Computed values

The point defect Si(As) in lautite (AsCuS) (1 in every 8 substituted) was studied in rev-vdW-DF2 (remark: doubtful: it includes the strain energy of another functional's geometry), where its substitution energy equals -0.36 eV.
The point defect O(N) in CNTi₂ [P4/mmm] (doped with 25% oxygen) was studied in PBE, where its near-Fermi-level density of states (DOS, window half-width ≈ 0.4 eV) equals 0.342 states/eV per atom.
MgSiN₂ (magnesium silicon nitride) [P3m1] was studied in PBEsol, where its V/N equals 10.9 A^3/atom.
Within PBEsol, Al₃C₃In [P-6m2] is found to have a lattice parameter a of 3.404 angstrom and a lattice parameter c of 9.432 angstrom.
BeCo [Pm-3m] was studied in TPSS, where its V/N equals 8.5 A^3/atom. Experimentally, it has a volume of 8.85 Å³/atom (diffraction).
Within PBE, the point defect Se(S) in BaNa₂S₂ [P-3m1] (1 in every 12 substituted) (remark: doubtful: it includes the strain energy of another functional's geometry) is found to have a substitution energy of 0.11 eV.
Within PBE+D3(BJ), S₄SnV [P2/m] (remark: not the ground state) is found to have a lattice parameter a of 5.423 angstrom, a cell parameter along the b axis of 3.437 angstrom and a lattice parameter c of 6.273 angstrom.
The point defect Bi(Te) in ZrTe₂ (zirconium ditelluride) [P-3m1] ((0001)-oriented, in-plane biaxial strain of -0.75%, 1 of 18 sites doped) was studied in PET-MAD-S 1.6 (machine-learned potential) (remark: doubtful: it includes the strain energy of another functional's geometry), where its substitution energy equals 1.54 eV.
The (110) surface plane of CoNiPd [I4mm] (7.3-Å-thick slab) was studied in PBE, where its net magnetic moment μ equals 1.01 Bohr magnetons per atom.
K₂O₆SbTa [P4/mmm] was studied in HSE06@PBE, where its theoretical maximum gap around the Fermi energy equals 2.418 eV and its theoretical electronic gap between occupied and empty levels equals 2.418 eV.
IrTeSe [Cm] was studied in r2SCAN, where its V/N equals 21.9 A^3/atom.
The (11-20) surface plane of ordered Cd₀.₅Zn₀.₅O [P3m1] (13.5-Å-thick slab) was studied in PBEsol, where its surface formation energy equals 0.71 J/m².
The (0001) surface plane of delta-Al₃Ni₂ [P-3m1] (4.9-Å-thick slab) was studied in EAM (force field), where its surface formation energy equals 1.37 J/m².
The (010) surface of CV2 [Pbcn] (5.7 Å film) was studied in PBE, where its E_vac − EF equals 3.52 eV.
The point defect P(N) (next to 3 Hf and 3 Zr) in CHfN₂Zr₂ [P3m1] (doped with 12.5% phosphorus) was studied in PBE, where its lattice parameter a equals 3.309 angstrom, its lattice parameter c equals 8.108 angstrom, its average distance from the dopant site to its 6 nearest neighbors equals 2.463 angstrom and its ΔV_atom/V_atom equals 4.202 %.
A nanosheet of NbSSe [R3m] (1 layer thick) was studied in r2SCAN+rVV10, where its ΔEf equals -1.02 eV/atom.
Within bond-order (force field), ordered CdSe₀.₅Te₀.₅ [R3m] is found to have a V/N of 30.7 A^3/atom.
Within AM05, the point defect N(O) (site 4 of 5) in LaP₃O₉ (lanthanum metaphosphate) [C222₁] (1 in every 18 substituted) (remark: doubtful: differences from other cells or methods may come from unequal k-meshes, smearings or other settings) is found to have a highest spin moment of any atom of 0.536 μ_B.
The (11-20) surface plane of Al₂CTe [R3m] (5.4-Å-thick slab) was studied in WC (remark: doubtful: the gap is so narrow that the bands may be crossed or inverted), where its theoretical bandgap energy equals 0.07 eV.
The (001) surface plane of In₂O₃ (indium(III) oxide) [C2/c] (10.6-Å-thick slab) was studied in HSE06@PBE, where its theoretical bandgap energy equals 2.80 eV. As measured, bulk In2O3 (cubic, Ia-3) has a band gap of 2.6 eV (indirect, forbidden).
Within PBEsol, the (100) surface plane of Hg₅S₂Se₂Te [Imm2] (4.3-Å-thick slab) is found to have a surface formation energy of 0.16 J/m².
Within PET-OMAD-S (machine-learned potential), AlAsGaN [P222₁] is found to have a Voigt–Reuss–Hill shear modulus of 52.02 GPa, an aggregate Young's modulus Y (VRH) of 134.0 GPa, a ν_VRH of 0.288, a hardness (Vickers, empirical estimate) of 7.855 GPa, a longitudinal sound velocity vl (polycrystalline) of 6.034 km s⁻¹ and a S-wave velocity of the polycrystalline material of 3.294 km s⁻¹.
Mg₃S₃SeZn [Pmm2] was studied in PBEsol (remark: doubtful), where its harmonic average of the effective mass of holes over crystal directions equals 0.597 mₑ.
Sc3InAlGaN6 [Cm] was studied in MACE-MPA-0 (machine-learned potential), where its V/N equals 10.9 A^3/atom.